PET-OMAD-S (machine-learned potential) gives Al2SbAs in P-4m2 a C44 of 42.24 GPa, a Hill-averaged Poisson ratio of 0.263, a Vickers hardness predicted by an empirical model of 4.900 GPa, a longitudinal sound speed in the polycrystalline material of 5.013 km/s, a S-wave velocity of the polycrystalline material of 2.842 km/s and a Debye temperature from elastic constants of 318.0 K.
MACE-MPA-0 (machine-learned potential) gives CoPtPAs in Pmm2 a ΔEf of -0.26 eV/atom.
HSE06@PBE gives LaLuGa2O6 in P4/mmm a calculated band gap of 4.83 eV.
DFT (PBEsol) gives LaCoO3 in Imma (-1.5% isotropic strain within the (010) plane) a volume per atom of 10.8 A^3/atom. In experiments on unstrained LaCoO3 (Pm-3m), the volume is 11.15 Å³/atom (diffraction).